Simulation summary

HLE17 predicts that Al2B3N5 (R3m) has a calculated smallest direct gap of 4.911 eV.
PBEsol predicts that In5As4Sb (R3m) (+1.5% uniaxial strain along [11-20]) has a lowest optical phonon at the zone centre (negative if imaginary) of 26.63 cm⁻¹.
GW (G0W0 from r2SCAN) predicts that 27R-SiC ([1-100] axis strained uniaxially by +3%) has a calculated band gap of 2.6 eV. In the lab, unstrained SiC (2H, P63mc) shows a band gap of 3.33 eV (indirect).
PBEsol gives wurtzite-stannite Cu2MgSiSe4 a volume of 22 Å³/atom. As measured, Cu2MgSiSe4 (Pmn21) has a volume of 21.98 Å³/atom (293 K, diffraction).
B3LYP+SOC gives stannite Cu2CdSiTe4 (I-42m) (remark: without LO-TO splitting) a highest zone-center phonon frequency of 340 cm-1.
AM05 gives pyrite-type SiO2 (at 1.5 GPa) (remark: without LO-TO splitting) a highest zone-center phonon frequency of 813 cm-1. As measured, SiO2 (rutile (stishovite), P42/mnm) at ambient pressure has a highest zone-centre phonon of 967 cm⁻¹ (Raman scattering).
r2SCAN-L predicts that FeMn (Pmmn) has a density of states within about 0.4 eV of the Fermi level of 1.282 states/eV per atom.
r2SCAN+D3(BJ) predicts that CSe2 (Cmce) (at 3 GPa) has a calculated smallest direct gap of 1.680 eV.